At the PBEsol level, ScZrAl in I4mm shows a volume of 20.3 Å³/atom. At the HSE06 level, La2YCu3O6 in C2/m shows a formation energy of -2.51 eV/atom. At the GAM level, Ba3Sc2Cu2O5S2 in I4/mmm (-1.5% [001] uniaxial strain) shows a theoretical smallest direct gap of 2.154 eV. In the lab, unstrained Ba3Sc2Cu2O5S2 (I4/mmm) shows a band gap of 3.27 eV (powder, diffuse reflectance). At the PBEsol level, MgScNO in P4/mmm (under 2.5 GPa) (remark: without LO-TO splitting) shows a highest zone-center phonon of 550 cm-1. According to PET-MAD-S 1.6 (machine-learned potential), TiTaNbIr in F-43m (under biaxial strain of -1% in the (001) plane) has a volume of 16.1 Å³/atom. According to HSE06, HfVTi2N4 in Pmmm has a density of states within about 0.2 eV of the Fermi level of 0.373 states/eV per atom. According to optB86b-vdW, MgK2ZnF6 in Fm-3m has a theoretical smallest direct gap of 5.746 eV. According to HSE06, TaNbSi3As in Cm has a volume of 16.6 Å³/atom.